When Y2Mo2O7 (Fd-3m) (at 5 GPa) is calculated with HSE06, the magnetic moment per atom is 0.36 Bohr magnetons per atom.

We ran HLE17 on Mn2PbAl (P4/mmm) (on the lattice of Mn2GaAl) and found that its magnetic moment per atom is 1.45 Bohr magnetons per atom.

When Co5Pd4 (I4/mmm, No. 139) (FM spin arrangement) is calculated with PBEsol, the magnetic moment per atom is 1.17 Bohr magnetons per atom.

We ran DD-RSH-CAM on K2MnGeF6 (R-3) (+2% biaxial strain in the (0001) plane) and found that its magnetic moment per atom is 0.50 Bohr magnetons per atom.

We ran PBEsol on NbFe2 (Fd-3m) (spins ferromagnetic) and found that its magnetic moment per atom is 0.54 Bohr magnetons per atom.

When GaGe5Mn6Zr (P-6m2, No. 187) is calculated with vdW-DF-cx, the magnetic moment per atom is 0.87 Bohr magnetons per atom.

When Cr2HfN5Ti2 (R3m, No. 160) (+2.4% biaxial strain parallel to (0001)) is calculated with HSE12, the magnetic moment per atom is 0.55 Bohr magnetons per atom.

We ran AM05 on Ni2GeO4 (Fd-3m) (at 7.5 GPa) and found that its magnetic moment per atom is 0.57 Bohr magnetons per atom.

We ran PBEsol+SOC on P2ScSm (R-3m, No. 166) (with the lattice vectors of LaScP2) and found that its magnetic moment per atom is 1.28 Bohr magnetons per atom.

We ran PBEsol on HfO8Ta2Ti (P2/m, No. 10) (pressure: 7.5 GPa) and found that its magnetic moment per atom is 0.10 Bohr magnetons per atom.

When L10 NiPt (P4/mmm) is calculated with r2SCAN, the magnetic moment per atom is 0.64 Bohr magnetons per atom. In experiments on Ni0.5Pt0.5 (alloy, Fm-3m), the saturation moment per atom is 0.22 μB (average moment per atom).

When FeSn2 (I4/mcm) is calculated with r2SCAN+SOC, the magnetic moment per atom is 0.60 Bohr magnetons per atom.

We ran LDA on CuMn7O8 (P4/mmm, No. 123) (remark: not the ground state) and found that its magnetic moment per atom is 2.09 Bohr magnetons per atom.

We ran PBEsol on CoNiCu6 (P4/mmm) (on the lattice of NiPtCu6) and found that its magnetic moment per atom is 0.19 Bohr magnetons per atom.

We ran r2SCAN on Fe3Mn2NiPt2 (Pmm2, No. 25) (pressure: 3 GPa) (remark: not the ground state) and found that its magnetic moment per atom is 2.32 Bohr magnetons per atom.

When BaFePtP2 (F222) is calculated with rev-vdW-DF2, the magnetic moment per atom is 0.00 Bohr magnetons per atom.

We ran LDA on CaLa2IrO6 (R-3) and found that its magnetic moment per atom is 0.10 Bohr magnetons per atom.

When Mn2NiPdRh4 (Cmmm, No. 65) is calculated with PBEsol, the magnetic moment per atom is 0.74 Bohr magnetons per atom.

We ran MS-PBEl on C2Cr2Hf (R-3m, No. 166) (with the lattice vectors of HfW2C2) and found that its magnetic moment per atom is 0.87 Bohr magnetons per atom.

We ran r2SCAN on Cr5RbS8 (C2/m, No. 12) and found that its magnetic moment per atom is 1.07 Bohr magnetons per atom.

When Sc3Co2Ga (P4/mmm) (spins alternating (110) planes) is calculated with r2SCAN, the magnetic moment per atom is 0.00 Bohr magnetons per atom.

When Al2Pt5U (I4/mmm, No. 139) is calculated with HSE06, the magnetic moment per atom is 0.26 Bohr magnetons per atom.

When BMn6Zr2 (Fm-3m, No. 225) is calculated with r2SCAN, the magnetic moment per atom is 1.67 Bohr magnetons per atom.

We ran r2SCAN on MnNiSe2O8 (P-3m1) (remark: not the ground state) and found that its magnetic moment per atom is 0.58 Bohr magnetons per atom.

When CrTi5MoN7 (R3m) is calculated with r2SCAN, the magnetic moment per atom is 0.17 Bohr magnetons per atom.

When rock salt CoN is calculated with PBEsol, the magnetic moment per atom is 0.12 Bohr magnetons per atom.

We ran PBEsol on CoIn2O6Ti (R3, No. 146) (+2.25% biaxial strain parallel to (0001)) and found that its magnetic moment per atom is 0.30 Bohr magnetons per atom.

We ran r2SCAN+SOC on CoPtY2 (P4/mmm, No. 123) and found that its magnetic moment per atom is 0.18 Bohr magnetons per atom.

We ran r2SCAN on Co7Ir (P-6m2) and found that its magnetic moment per atom is 1.64 Bohr magnetons per atom.

We ran HSE06 on Au5Ni4Pd (Cmmm, No. 65) and found that its magnetic moment per atom is 0.41 Bohr magnetons per atom.

When Cl6Cr (P-31m, No. 162) is calculated with LDA, the magnetic moment per atom is 0.02 Bohr magnetons per atom.

When CMn2 (Pnnm, No. 58) is calculated with PBEsol+SOC, the magnetic moment per atom is 1.00 Bohr magnetons per atom.